According to r²SCAN, trigonal CaSnF6 (P312, trigonal) (at 8 GPa) has a lowest ω_opt(Γ) (< 0 if imaginary) of 55.01 cm^-1, an average ε_∞ of 2.191, a directionally averaged long-wavelength refractive index of 1.480 and a n_e − n_o of 0.024.
At the LDA+U level, rhombohedral Lu6TeO12 (R-3, rhombohedral) (same cell size and shape as Y6TeO12) shows a calculated direct band gap of 2.432 eV.
At the GGA-PBEsol level, trigonal RbLiSnCl6 (P312, trigonal) (remark: without LO-TO splitting) shows a maximum zone-center phonon frequency (no LO-TO splitting) of 317 cm^-1.
At the DFT-LDA level, monoclinic MgCdHgS3 (Cm, monoclinic) shows an effective mass of electrons of 0.13 m₀.
According to PET-OMAD-S (machine-learned potential), rhombohedral In2Ga2PAs3 (R3m, rhombohedral) (at 1 GPa) has a lowest ω_opt(Γ) (< 0 if imaginary) of 34.82 cm^-1.
At the GGA-PBEsol level, anti-rutile dititanium nitride (-3% (110) biaxial strain, out-of-plane dimension fixed) shows an avg. NN distance r_NN of 2.007 Å, a shortest Ti–neighbor distance in the first coordination shell of 1.993 Å and a longest Ti bond length in the first coordination shell of 2.048 Å.
At the HSEsol level, tetragonal tantalum nitride (TaN) (I4_1md, tetragonal) (+2.4% isotropic strain within the (001) plane) shows a calculated band-gap energy of 1.10 eV. Experimentally, unstrained TaN (ε, hexagonal B35) has a band gap of 0 eV (a metal, no gap).
According to r²SCAN, rhombohedral silver aluminum telluride (AgAlTe2) (R-3m, rhombohedral) has a calculated direct band gap of 1.311 eV. Experiment gives AgAlTe2 (chalcopyrite, I-42d) a band gap of 2.27 eV (direct).
According to GGA-PBEsol, tetragonal TiAuAl2 (P4/mmm, tetragonal) has a ΔE_f of -0.55 eV/atom.
According to SevenNet-l3i5 (machine-learned potential), Sn3TaC (Pm-3m) has an elastic constant C11 of 100.5 GPa, an elastic constant C12 of 107.3 GPa and an elastic constant C44 of 4.78 GPa.
At the r²SCAN level, tetragonal gadolinium fluorosulfide (GdSF) (P4/nmm, tetragonal) shows a maximum site-projected spin moment of 6.968 Bohr magnetons.
At the rMS-RPBEl level, cubic tin monoxide (SnO) (P2_13, cubic) shows a calculated band-gap energy of 2.16 eV. Measurements on SnO (P4/nmm) find a band gap of 0.7 eV.